Computed values

[HSE06] ordered PbZnS1.5Se0.5 (space group P3m1): calculated energy band gap = 1.3 eV
[GGA-PBE] Ti (space group P6/mmm): V/N = 17 Å^3/atom; vs observed: Ti (P63/mmc): volume 17.66 Å³/atom (diffraction)
[GGA-PBEsol] InGaZnO4 (space group R3m), +1% biaxial strain in the (0001) plane: energy difference ΔE with respect to the unstrained lattice = 1.894 meV per atom, average of the two in-plane principal stresses (tension taken as positive) = 2.550 GPa
[GGA-PBEsol] MoGe2 (space group Pnma), ε_[100] = +3.6%, uniaxial: largest Mo–ligand distance in the first coordination shell = 2.859 Å, average Poisson strain = -0.831 %
[GGA-PBEsol] Ruddlesden–Popper Na2La2Ti3O10: calculated minimum direct band gap = 2.216 eV; vs observed: band gap 3.5 eV (powder)
[PBE+U] SrAl2ZrO6 (space group Imm2): calculated minimum direct band gap = 3.535 eV
[HSE06] Sc2InN3 (space group Immm), (001)-plane biaxial strain: +2.4%, cell clamped out of plane: calculated energy band gap = 2.3 eV
[LDA] ordered Mg0.5Cd0.5PbO2 (space group P4mm): calculated energy band gap = 0.9 eV